Computed values

As measured, YTaO4 (M' monoclinic, P2/c) has a formation enthalpy of -2067 kJ/mol (powder, 298 K, oxide melt solution calorimetry with literature oxide enthalpies). With PBEsol, we obtain for YTaO4 (yttrium tantalum oxide) (P21) an enthalpy of formation of -3.3 eV per atom.
With LDA, we obtain for Ag3PS4 (Pmn21) (+3.6% biaxial strain in the (001) plane, other dimensions held) an effective mass of electrons of 0.19 m_0.
Calculations on SrPbAsI (Pmm2) (at 2 GPa) with HSE06 yield a calculated bandgap of 0.6 eV.
Experiment gives unstrained GaP (F-43m) a refractive index of 3.32. Experiment gives unstrained GaP (zincblende, F-43m) an electronic permittivity of 9.11 (300 K, derived from refractive index data). Calculations on hexagonal GaP (+1.8% shear strain between [0001] and [11-20]) with PBEsol (remark: doubtful) yield a relative permittivity εr (electronic contribution, averaged over directions) of 10.40 and a n_avg (long-wavelength limit, mean over directions) of 3.224.
Calculations on In2CeAs2 (indium cerium arsenide) (P-3m1) (on the lattice of Li2CeAs2) with r2SCAN yield an average DOS within approximately ±0.2 eV of the Fermi level of 0.936 states/eV per atom.
Calculations on a 2D form of Sn2Ge2Se5S3 (+1.2% biaxial strain in its plane) with HSE06@PBE yield a calculated minimum direct band gap of 1.099 eV.
With r2SCAN, we obtain for Sr2AlBiO6 (strontium aluminum bismuth oxide) (Fm-3m) a V/N of 13 Å³/atom.
Calculations on a 2D form of InGaSSe with HSE06 yield an electron affinity of 4.3 eV.
Calculations on CaTi4S8 (R-3m) (+2% uniaxial strain along [11-20], other dimensions held) with PET-OMat-S (machine-learned potential) yield an E_strained − E_unstrained of 3.049 meV/atom and an applied uniaxial stress (σ > 0 for tension) of 2.194 GPa.
With PET-OMat-S (machine-learned potential), we obtain for intermetallic PtNi3Sn4 (R3m) a lowest zone-centre optic mode frequency (negative when imaginary) of -78.99 cm⁻¹.
With PBEsol, we obtain for CuAuSn8 (C222) a V/N of 24 Å³/atom.
Calculations on Pb2TiTaO6 (P4/mmm) with SevenNet-0 (machine-learned potential) yield an elastic stiffness constant C44 of 53.98 GPa.
When ZnGeN2 (Pna21) is measured, a = 5.454, b = 6.441, c = 5.194 Å (diffraction, on the paper's own axes). With PBE, we obtain for β-NaFeO2-type ZnGeN2 (+1% biaxial strain in the (001) plane) a lattice parameter a of 5.573 Å, a unit cell dimension b of 6.564 Å, a lattice constant c of 5.229 Å, a density ρ of 5.765 g/cm3, a mean nearest-neighbour distance of 1.935 Å and a shortest N nearest-neighbour distance of 1.889 Å.
With r2SCAN, we obtain for W3Mo5N8 (tungsten molybdenum nitride) (P3m1) (at 2 GPa) an average DOS within approximately ±0.4 eV of the Fermi level of 0.349 states/eV per atom.
Calculations on CoSe (P63/mmc) (-3.6% uniaxial strain along [0001]) with PBEsol (remark: without LO-TO splitting) yield a highest Γ-point phonon frequency of 301 cm⁻¹.
With PBEsol, we obtain for B2 ZrRu (at 2 GPa) (remark: doubtful) an avg. Fermi velocity vF of 6.437 10⁵ m/s.
In the lab, LiLa2RuO6 (P21/c) shows an ordered moment of 2.2 μB (powder, for Ru, neutron diffraction). With HSE06@PBE, we obtain for LiLa2RuO6 (lithium lanthanum ruthenium oxide) (P21/c) (remark: not the ground state) a highest spin magnetic moment among all atomic sites of 1.924 μ_B.
In the lab, unstrained InPb (phase not stated) shows a band gap of 0 eV (a metal, no gap). With PBE, we obtain for InPb (Pm-3m) (on the lattice of LiPb) a calculated bandgap of 0.0 eV.
With PBE, we obtain for Ruddlesden–Popper Ba3Zr2O7 an isotropic shear modulus μ (Hill approximation) of 65.52 GPa, a Young's modulus (Voigt–Reuss–Hill average) of 166.1 GPa, an elastic stiffness constant C11 of 236.3 GPa, an elastic stiffness constant C12 of 61.39 GPa and an elastic stiffness constant C13 of 68.48 GPa.
Calculations on Li2TaNbO6 (R3) (at 1.5 GPa) with HSE06@PBE yield a calculated minimum direct band gap of 5.545 eV.
With MACE-MPA-0 (machine-learned potential), we obtain for InGaPAs (R3m) (-0.75% biaxial strain in the (0001) plane) a V/N of 25 Å³/atom.
With r2SCAN, we obtain for TaNbP2 (P-6m2) an average DOS within approximately ±0.2 eV of the Fermi level of 0.161 states/eV per atom and an avg. Fermi velocity vF of 3.707 10⁵ m/s.
With PET-OMat-S (machine-learned potential), we obtain for intermetallic VTa (P-3m1) an enthalpy of formation of 0.3 eV per atom.
Calculations on In4P2AsSb (Pm) with r2SCAN yield a bulk modulus of 57 GPa.
Calculations on GaAl2As3 (gallium aluminum arsenide) (Imm2) with PBE (remark: doubtful: it includes the strain energy of another functional's geometry) yield an enthalpy of formation of -0.4 eV per atom.
Calculations on SrAl2ZrO6 (P4/mmm) (at 3 GPa) with PBEsol yield a V/N of 10 Å³/atom.
Experiment gives Si3N4 (P63/m) a highest zone-centre phonon of 1047 cm⁻¹ (Raman). With PBEsol, we obtain for β-Si3N4 (remark: without LO-TO splitting) a highest Γ-point phonon frequency of 1041 cm⁻¹.
Calculations on GaSBr (Pmmn) (-3.6% uniaxial strain along [010], other dimensions held) with PBE+D3(BJ) yield an E_strained − E_unstrained of 8.170 meV/atom and an applied uniaxial stress (σ > 0 for tension) of -3.127 GPa.
With PBE, we obtain for CdZn3O4 (cadmium zinc oxide) (P3m1) (-1.5% biaxial strain in the (0001) plane) an E_strained − E_unstrained of 3.267 meV/atom and a mean in-plane stress (negative in compression) of -2.630 GPa.
With PBE, we obtain for Mg3Zn2O5 (R-3m) a lattice parameter a of 3.031 Å, a lattice constant c of 37.09 Å, a density ρ of 4.788 g/cm3, a mean nearest-neighbour distance of 2.135 Å, a shortest Mg nearest-neighbour distance of 2.119 Å and a longest center-to-vertex distance in the Mg coordination polyhedron of 2.137 Å.
With HSEsol, we obtain for a 2D form of SnGeSe4 an electron affinity of 5.4 eV.
Calculations on Sn2PbP2 (tin lead phosphide) (P-4m2) with LDA (remark: doubtful) yield an average DOS within approximately ±0.2 eV of the Fermi level of 0.497 states/eV per atom.